{"formula": "ordered MgTe₀.₅Se₀.₅", "sg": "R3m", "xc": "G0W0 from r2SCAN (with r2SCAN's spin-orbit coupling added)", "computed Eg^dir (G0W0+SOC) [eV]": 3.28, "computed ΔEg (direct minus fundamental, SOC-corrected G0W0) [eV]": 0.00}
{"formula": "MgHg₂Se₃", "sg": "Imm2", "xc": "HSE06", "computed band-gap energy [eV]": 0.97}
{"formula": "TiSn₂O₆ (1 1 0) surface", "sg": "P4̄2₁m", "xc": "r2SCAN", "surface formation energy [J/m²]": 1.01}
{"formula": "Ti₃Cu₄Ga₄", "sg": "Immm", "xc": "r2SCAN", "magnetic moment per atom [μB per atom]": 0.00}
{"formula": "Ba₃LaIr₂O₉", "sg": "P6₃/mmc", "xc": "PBEsol", "V/N [Å³/atom]": 15.1}
{"formula": "lanthanum orthoantimonate (LaSbO₄)", "sg": "P2₁/c", "xc": "HSE06", "computed band-gap energy [eV]": 4.02}
{"formula": "bismuth niobate (BiNbO₄)", "sg": "Cmc2₁", "xc": "HSE06", "V/N [Å³/atom]": 14.0, "experiment": "BiNbO4 (P-1): volume 13.55 Å³/atom (diffraction)"}
{"formula": "β-cadmium hydroxide", "case": "scheme: MBD-FI, parts: layers", "xc": "HSE06+MBD-FI (on r2SCAN+rVV10's structures)", "HSE06 exfoliation energy per unit area with many-body dispersion (MBD-FI) [meV Å⁻²]": 29.0}